Calculated properties

magnetite (Fe3O4) (Fd-3m), +1.6% biaxial strain in the (001) plane; PBEsol; volume: 10 Å³ per atom [lab value: unstrained Fe3O4 (Fd-3m): volume 10.49 Å³/atom (diffraction)]
TiPtNi (No. 44); PET-OMat-S (machine-learned potential) (remark: without LO-TO splitting); highest zone-center phonon frequency: 231 cm⁻¹
Sn3S5Se (No. 156), under biaxial strain of -1.5% in the (0001) plane; PBE+D3(BJ); strain normal to the (0001) plane: 1.330 %
K2Sn2PSb (No. 156); rev-vdW-DF2; lowest optical phonon at the zone centre (negative if imaginary): 38.01 cm⁻¹
ScGaN2 (No. 156); HSEsol; calculated band gap: 3.4 eV
Au3Ga3Sb2 (No. 25); PBEsol; calculated band gap: 0.0 eV
In2NCl (No. 160); PBE+D3(BJ); formation energy: -0.2 eV per atom
CeNi2Ga2 (No. 139); PBEsol; volume: 16 Å³ per atom
perovskite KFeF3; PBEsol; net magnetic moment: 0.8 μB per atom
MgZnO2 (R-3m), -1.5% uniaxial strain along [11-20]; PBEsol; energy relative to the unstrained cell: 1.815 meV/atom; uniaxial stress, positive in tension: -3.911 GPa
La4N2S3 (Pnnm); SevenNet-l3i5 (machine-learned potential); volume: 24 Å³ per atom
Ga6P5As (No. 156), [0001]–[1-100] shear strain: +2.25%; PBEsol (remark: without LO-TO splitting); highest zone-center phonon frequency: 380 cm⁻¹
CrN (I4/mmm); rVV10; net magnetic moment: 0.0 μB per atom
NaAgClBr (No. 160), under biaxial strain of -1.5% in the (0001) plane; PBEsol; volume: 22 Å³ per atom
PtSeTe, free-standing 2D crystal; PW91 (remark: doubtful); ionization potential: 5.6 eV
SnZnSe2 (No. 160); rev-vdW-DF2; hole mass (harmonic mean over directions): 0.429 m_e
Al4Ga3P5As2 (R3m); PET-OMAD-S (machine-learned potential); formation energy: -0.5 eV per atom
m-ZrO2; PBE; calculated band gap: 3.7 eV [lab value: band gap 5.5 eV]
KNbO3 (No. 38); PBEsol; calculated band gap: 1.9 eV
InGaSTe (No. 6), under biaxial strain of +1.6% in the (001) plane; AM05; volume: 30 Å³ per atom
MgCdS2 (No. 156), uniaxial [1-100] strain of -1%; PBE+D2; calculated smallest direct gap: 1.889 eV
Pt2Ge (No. 62); SCAN; calculated band gap: 0.0 eV
Gd2Co3Si5 (No. 72); PBE+U; lattice constant a: 9.552 Å; lattice constant b: 11.35 Å; lattice constant c: 5.573 Å
In3GaAs2P2 (No. 115); MACE-MPA-0+D3(BJ) (machine-learned potential); bulk modulus: 66 GPa
Ga2Al2GeO8 (C2/m), +2.4% uniaxial strain along [001]; PBE; calculated smallest direct gap: 2.733 eV
La2FeScO6 (No. 123), pressure: 5 GPa; PBEsol (remark: doubtful); largest spin moment on one atom: 2.183 μB
AlW (No. 35); PBEsol; volume: 15 Å³ per atom
Sr2CaMoO6 (Fm-3m), at 2 GPa; PBEsol; lattice constant a: 8.167 Å; density: 4.966 g/cm³; mean distance to the nearest neighbour: 2.126 Å
TiNbCu2 (No. 25); PBE; lattice constant a: 2.733 Å; lattice constant b: 4.663 Å; lattice constant c: 4.685 Å; density: 7.450 g/cm³; mean distance to the nearest neighbour: 2.700 Å; shortest distance from Nb to its first shell of neighbours: 2.703 Å
InGaAs2N4 (No. 156); PET-OMAD-S (machine-learned potential); formation energy: 0.4 eV per atom
cubic BaSnO3; BLYP; volume: 15 Å³ per atom [lab value: volume 13.87 Å³/atom (diffraction)]
W3MoSSe7 (P3m1), +2% biaxial strain in the (0001) plane; rev-vdW-DF2; hole mass (harmonic mean over directions): 0.880 m_e; energy relative to the unstrained cell: 10.85 meV/atom; mean in-plane stress, positive in tension: 4.259 GPa